Calculations on Ba2AlGaSn2H2 (P3m1) (periodic 2/2 multilayer) with DFT-HSE06 yield a volumetric mass density of 5.230 g/cm^3, a mean nearest-neighbour (NN) spacing of 2.216 angstrom, an a-axis length of 4.574 angstrom, a c-axis length of 21.40 angstrom, a mean nearest-neighbour distance of Al of 1.726 angstrom and a mean nearest-neighbour distance of Ga of 1.725 angstrom.
Calculations on MgZnO2 (P3m1) (1 + 1 superlattice) with DFT-HSE06 yield a volumetric mass density of 4.255 g/cm^3, a mean nearest-neighbour (NN) spacing of 1.975 angstrom, an a-axis length of 3.266 angstrom, a c-axis length of 5.141 angstrom, an average distance d_avg from Zn to the 4 nearest atoms of 1.984 angstrom and an average distance d_avg from Mg to the 4 nearest atoms of 1.970 angstrom.
Calculations on ZrMnZn3Hg (R3m) with DFT-PBEsol yield a volumetric mass density of 9.526 g/cm^3, a mean nearest-neighbour (NN) spacing of 2.656 angstrom, an a-axis length of 5.018 angstrom, a c-axis length of 13.02 angstrom and an average distance d_avg from Hg to the 6 nearest atoms of 2.609 angstrom.
Calculations on wolframite-type gallium niobate with DFT-HSE06 yield a volumetric mass density of 5.936 g/cm^3, a mean nearest-neighbour (NN) spacing of 1.913 angstrom, an a-axis length of 4.605 angstrom, a lattice parameter b of 5.572 angstrom, a c-axis length of 4.943 angstrom and a β (conventional cell) of 90.61 degrees.
Calculations on Ge2AsP (Amm2) (periodic 1/1 multilayer) with DFT-r2SCAN yield a volumetric mass density of 5.450 g/cm^3, a mean nearest-neighbour (NN) spacing of 2.437 angstrom, an a-axis length of 5.087 angstrom, a lattice parameter b of 5.149 angstrom, a c-axis length of 5.843 angstrom and an average distance d_avg from P to the 5 nearest atoms of 2.560 angstrom.
Calculations on Rh6FeIr (P-3m1) (periodic 2/2 multilayer) with DFT-PBEsol yield a volumetric mass density of 13.39 g/cm^3, a mean nearest-neighbour (NN) spacing of 2.631 angstrom, an a-axis length of 5.372 angstrom, a c-axis length of 8.591 angstrom, an average distance d_avg from Ir to the 12 nearest atoms of 2.673 angstrom and an average distance d_avg from Fe to the 12 nearest atoms of 2.658 angstrom.
Calculations on Co4Fe2AlGa (P4/mmm) (1 + 1 superlattice) with DFT-PBEsol yield a volumetric mass density of 8.271 g/cm^3, a mean nearest-neighbour (NN) spacing of 2.436 angstrom, an a-axis length of 3.978 angstrom, a c-axis length of 5.634 angstrom, an average distance d_avg from Al to the 8 nearest atoms of 2.435 angstrom and an average distance d_avg from Ga to the 8 nearest atoms of 2.439 angstrom.
Calculations on Fe2Pd4CuAg (P4/mmm) (periodic 1/1 multilayer) with DFT-PBEsol yield a volumetric mass density of 10.70 g/cm^3, a mean nearest-neighbour (NN) spacing of 2.621 angstrom, an a-axis length of 2.746 angstrom, a c-axis length of 14.59 angstrom, an average distance d_avg from Cu to the 12 nearest atoms of 2.659 angstrom and an average distance d_avg from Ag to the 12 nearest atoms of 2.808 angstrom.
With DFT-HSE06, we obtain for CsNaZn2AsP (P4mm) (periodic 1/1 multilayer) a volumetric mass density of 4.223 g/cm^3, a mean nearest-neighbour (NN) spacing of 2.772 angstrom, an a-axis length of 4.188 angstrom, a c-axis length of 8.801 angstrom, an average distance d_avg from P to the 4 nearest atoms of 2.481 angstrom and an average distance d_avg from As to the 4 nearest atoms of 2.646 angstrom.
Calculations on PdCd2Cu2Au2 (Pmm2) (1 + 1 superlattice) with DFT-r2SCAN yield a volumetric mass density of 11.54 g/cm^3, a mean nearest-neighbour (NN) spacing of 2.681 angstrom, an a-axis length of 3.695 angstrom, a lattice parameter b of 4.054 angstrom and a c-axis length of 8.189 angstrom.
With DFT-r2SCAN, we obtain for CrB-type YGe a volumetric mass density of 5.899 g/cm^3, a mean nearest-neighbour (NN) spacing of 2.830 angstrom, an a-axis length of 4.280 angstrom, a lattice parameter b of 10.73 angstrom, a c-axis length of 3.960 angstrom and an average distance d_avg from Ge to the 9 nearest atoms of 2.962 angstrom. Experimentally, it has a = 4.262, b = 10.694, c = 3.941 Å (powder, diffraction, on the paper's own axes).
Calculations on Ca2Co3Pb (R-3m) with DFT-PBEsol yield a volumetric mass density of 7.278 g/cm^3, a mean nearest-neighbour (NN) spacing of 2.774 angstrom, an a-axis length of 5.237 angstrom, a c-axis length of 13.37 angstrom and an average distance d_avg from Co to the 6 nearest atoms of 2.644 angstrom.
With DFT-HSE06, we obtain for Ca2Mg2TaNbN6 (C2) (periodic 1/1 multilayer) a volumetric mass density of 4.839 g/cm^3, a mean nearest-neighbour (NN) spacing of 2.057 angstrom, an a-axis length of 9.960 angstrom, a lattice parameter b of 6.470 angstrom, a c-axis length of 5.823 angstrom and a β (conventional cell) of 117.1 degrees.
With DFT-r2SCAN, we obtain for Pb3SnSe4 (Pmm2) a volumetric mass density of 7.511 g/cm^3, a mean nearest-neighbour (NN) spacing of 2.941 angstrom, an a-axis length of 4.338 angstrom, a lattice parameter b of 8.676 angstrom, a c-axis length of 6.204 angstrom and an average distance d_avg from Se to the 6 nearest atoms of 3.082 angstrom.
With DFT-r2SCAN, we obtain for TaNbCo (P4/mbm) (periodic 1/1 multilayer) a volumetric mass density of 12.00 g/cm^3, a mean nearest-neighbour (NN) spacing of 2.563 angstrom, an a-axis length of 6.072 angstrom, a c-axis length of 4.994 angstrom, an average distance d_avg from Ta to the 15 nearest atoms of 2.970 angstrom and an average distance d_avg from Nb to the 15 nearest atoms of 2.975 angstrom.
Calculations on HfCu3 (Pm-3m) with DFT-PBEsol yield a volumetric mass density of 10.82 g/cm^3, a mean nearest-neighbour (NN) spacing of 2.716 angstrom, an a-axis length of 3.841 angstrom and an average distance d_avg from Hf to the 12 nearest atoms of 2.716 angstrom.
Calculations on HfNbSi2C4 (Pm) (periodic 1/1 multilayer) with DFT-r2SCAN yield a volumetric mass density of 6.366 g/cm^3, a mean nearest-neighbour (NN) spacing of 1.932 angstrom, an a-axis length of 4.825 angstrom, a lattice parameter b of 3.293 angstrom, a c-axis length of 6.166 angstrom and a β (conventional cell) of 90.52 degrees.
Calculations on HfSnTe4 (P3m1) (periodic 1/1 multilayer) with DFT-PBEsol yield a volumetric mass density of 7.317 g/cm^3, a mean nearest-neighbour (NN) spacing of 2.898 angstrom, an a-axis length of 3.980 angstrom, a c-axis length of 13.36 angstrom, an average distance d_avg from Sn to the 6 nearest atoms of 2.918 angstrom and an average distance d_avg from Hf to the 6 nearest atoms of 2.879 angstrom.
Calculations on MnCoFe6Pd2Ni2 (Pm) (periodic 1/1 multilayer) with DFT-PBEsol (remark: doubtful) yield a volumetric mass density of 9.282 g/cm^3, a mean nearest-neighbour (NN) spacing of 2.477 angstrom, an a-axis length of 4.423 angstrom, a lattice parameter b of 2.545 angstrom, a c-axis length of 12.38 angstrom and a β (conventional cell) of 90.29 degrees.
With DFT-r2SCAN, we obtain for CuPtAl3 (P2/c) (periodic 2/2 multilayer) a volumetric mass density of 7.333 g/cm^3, a mean nearest-neighbour (NN) spacing of 2.474 angstrom, an a-axis length of 5.036 angstrom, a lattice parameter b of 8.390 angstrom, a c-axis length of 7.280 angstrom and a β (conventional cell) of 90.22 degrees.
With DFT-HSE06, we obtain for YLuBi2O8 (C2) (periodic 1/1 multilayer) a volumetric mass density of 8.693 g/cm^3, a mean nearest-neighbour (NN) spacing of 2.059 angstrom, an a-axis length of 7.245 angstrom, a lattice parameter b of 11.08 angstrom, a c-axis length of 5.211 angstrom and a β (conventional cell) of 132.3 degrees.
Calculations on HfIrSi (Pnma) with DFT-r2SCAN yield a volumetric mass density of 14.07 g/cm^3, a mean nearest-neighbour (NN) spacing of 2.551 angstrom, an a-axis length of 6.482 angstrom, a lattice parameter b of 3.938 angstrom, a c-axis length of 7.375 angstrom and an average distance d_avg from Ir to the 12 nearest atoms of 2.799 angstrom. Experiment gives it a = 6.643, b = 3.93, c = 7.376 Å (orthorhombic Co2Si-type, Pnma setting, powder X-ray diffraction, on the paper's own axes).
With DFT-PBEsol, we obtain for Co2PtPdCu2 (P-4m2) a volumetric mass density of 10.60 g/cm^3, a mean nearest-neighbour (NN) spacing of 2.404 angstrom, an a-axis length of 3.935 angstrom, a c-axis length of 5.530 angstrom and an average distance d_avg from Cu to the 8 nearest atoms of 2.405 angstrom.
Calculations on Mg2YSi2 (I4/mmm) with DFT-r2SCAN yield a volumetric mass density of 3.206 g/cm^3, a mean nearest-neighbour (NN) spacing of 2.650 angstrom, an a-axis length of 4.176 angstrom, a c-axis length of 11.51 angstrom and an average distance d_avg from Si to the 5 nearest atoms of 2.625 angstrom.
With DFT-r2SCAN, we obtain for TiMnV4Mo2 (Pmmm) (periodic 1/1 multilayer) a volumetric mass density of 7.473 g/cm^3, a mean nearest-neighbour (NN) spacing of 2.538 angstrom, an a-axis length of 3.012 angstrom, a lattice parameter b of 4.373 angstrom, a c-axis length of 8.411 angstrom and an average distance d_avg from Ti to the 14 nearest atoms of 2.842 angstrom.
With DFT-r2SCAN, we obtain for AlGaN2 (P3m1) (periodic 3/3 multilayer) a volumetric mass density of 4.740 g/cm^3, a mean nearest-neighbour (NN) spacing of 1.909 angstrom, an a-axis length of 3.137 angstrom, a c-axis length of 15.38 angstrom, an average distance d_avg from Ga to the 4 nearest atoms of 1.938 angstrom and an average distance d_avg from Al to the 4 nearest atoms of 1.905 angstrom.
Calculations on HfZrGe2 (Pmc2_1) (periodic 2/2 multilayer) with DFT-r2SCAN yield a volumetric mass density of 9.322 g/cm^3, a mean nearest-neighbour (NN) spacing of 2.692 angstrom, an a-axis length of 3.919 angstrom, a lattice parameter b of 5.366 angstrom, a c-axis length of 7.031 angstrom and an average distance d_avg from Hf to the 7 nearest atoms of 2.818 angstrom.
With DFT-PBEsol, we obtain for Fe4InGa (P-3m1) (periodic 1/1 multilayer) a volumetric mass density of 8.712 g/cm^3, a mean nearest-neighbour (NN) spacing of 2.496 angstrom, an a-axis length of 4.112 angstrom, a c-axis length of 5.309 angstrom, an average distance d_avg from In to the 14 nearest atoms of 2.761 angstrom and an average distance d_avg from Ga to the 14 nearest atoms of 2.685 angstrom.
With DFT-PBEsol, we obtain for IrCd2Sn2 (P4/nbm) (2 + 2 superlattice) a volumetric mass density of 9.382 g/cm^3, a mean nearest-neighbour (NN) spacing of 2.725 angstrom, an a-axis length of 6.359 angstrom, a c-axis length of 11.46 angstrom, an average distance d_avg from Sn to the 9 nearest atoms of 3.107 angstrom and an average distance d_avg from Cd to the 9 nearest atoms of 3.110 angstrom.
With DFT-HSE06, we obtain for AlGaTeSSe (Cc) (periodic 1/1 multilayer) a volumetric mass density of 3.842 g/cm^3, a mean nearest-neighbour (NN) spacing of 2.375 angstrom, an a-axis length of 10.37 angstrom, a lattice parameter b of 9.885 angstrom, a c-axis length of 7.239 angstrom and a β (conventional cell) of 128.6 degrees.
Calculations on AuMnS2 (P2/c) with DFT-PBEsol yield a volumetric mass density of 8.028 g/cm^3, a mean nearest-neighbour (NN) spacing of 2.282 angstrom, an a-axis length of 7.078 angstrom, a lattice parameter b of 3.252 angstrom, a c-axis length of 5.729 angstrom and a β (conventional cell) of 97.54 degrees.
Calculations on TiGeO4 (I4_1/amd) with DFT-HSE06 yield a volumetric mass density of 4.919 g/cm^3, a mean nearest-neighbour (NN) spacing of 1.769 angstrom, an a-axis length of 6.311 angstrom, a c-axis length of 6.256 angstrom and an average distance d_avg from Ti to the 8 nearest atoms of 2.115 angstrom.